Hf3ZrS6Se2 [Pm], neutral Se vacancy (next to 1 Hf and 2 Zr), 24-atom cell | r2SCAN+D3(BJ) (remark: doubtful: the moment doesn't fit the electron count, so bands are partly filled on this k-mesh) | net spin magnetisation per cell 1.775 μB | max. atomic spin moment m<sub>s</sub> 0.283 μB
orthorhombic CaVO3 [Pnma], (100) surface, 8.0 Å film | DFT (PBEsol) | magnetic moment 0.15 μB/atom
Fe<sub>2</sub>Co<sub>3</sub>Ni<sub>3</sub> [P-1] | DFT (PBEsol) | N(E) within ~0.4 eV of E<sub>F</sub> 1.191 states/eV per atom | spin polarization near E<sub>F</sub> -44.68 % | max. atomic spin moment m<sub>s</sub> 2.386 μB
Co<sub>2</sub>AlSi<sub>2</sub> [P-3m1], substitutional thallium on the aluminum site, 1-in-6 replacement | DFT (LDA) | N(E) within ~0.4 eV of E<sub>F</sub> 0.342 states/eV per atom
TaSiC<sub>2</sub> [Cm], (010) surface, 4.9 Å thick | DFT (r2SCAN) | N(E) within ~0.2 eV of E<sub>F</sub> 0.185 states/eV per atom
GdPdIn [P-62m], (10-10) surface, 13.1 Å film | DFT (PBEsol) | magnetic moment 2.40 μB/atom
4H-ZnS | WC | computed largest E<sub>g</sub> near the Fermi energy 1.940 eV | computed highest occupied to lowest unoccupied eigenvalue gap 1.940 eV; vs measured: band gap = 3.85 eV (4H)
Ta<sub>5</sub>MoMn<sub>2</sub>Ga<sub>4</sub>C<sub>4</sub> [P3m1], middle dopant pair | DFT (r2SCAN) | N(E) within ~0.4 eV of E<sub>F</sub> 0.361 states/eV per atom | spin polarization near E<sub>F</sub> -17.71 % | net spin magnetisation per cell 11.3 μB | max. atomic spin moment m<sub>s</sub> 3.017 μB
Ba<sub>2</sub>MgAg<sub>3</sub>Zn<sub>4</sub> [P-4m2], neutral missing silver atom (4-fold site), cell size N<sub>atoms</sub> = 30 | DFT (r2SCAN) | N(E) within ~0.4 eV of E<sub>F</sub> 0.555 states/eV per atom
LaAuBi2 [P4/nmm], Ba substituting for La, 1 in 8 | DFT (r2SCAN) | N(E) within ~0.4 eV of E<sub>F</sub> 0.417 states/eV per atom
MgSnN2 [Pna21], (100) surface, 11.8 Å film | hybrid DFT (HSE06) | computed E<sub>gap</sub> 1.27 eV; vs measured: bulk MgSnN2 (alloy, Fm-3m): band gap = 2.3 eV
Ca<sub>2</sub>Ir<sub>2</sub>In [P4/mbm] | r2SCAN+SOC | N(E) within ~0.2 eV of E<sub>F</sub> 0.292 states/eV per atom
LiTi3O6 [R3], neutral Ti vacancy (site 3 of 3), 40-atom cell, from the pure elements | DFT (PBEsol) | formation energy E<sub>f</sub> 3.22 eV
Ba<sub>3</sub>CaAg<sub>4</sub>Se<sub>2</sub>Te<sub>2</sub>F<sub>4</sub> [I4mm] | DFT (r2SCAN) | harmonic average of the effective mass of holes over crystal directions 0.579 m_e | alloy formation enthalpy from the P4mm parent compounds Ba<sub>2</sub>Ag<sub>2</sub>SeTeF<sub>2</sub> and Ca<sub>2</sub>Ag<sub>2</sub>SeTeF<sub>2</sub> 16.30 meV atom⁻¹
CuHfP<sub>2</sub> [P4/nmm], substitutional silver on the copper site, 1-in-8 replacement | DFT (r2SCAN) | N(E) within ~0.4 eV of E<sub>F</sub> 0.253 states/eV per atom
NbRh<sub>7</sub> [Fm-3m] | r2SCAN+rVV10+SOC | N(E) within ~0.4 eV of E<sub>F</sub> 0.993 states/eV per atom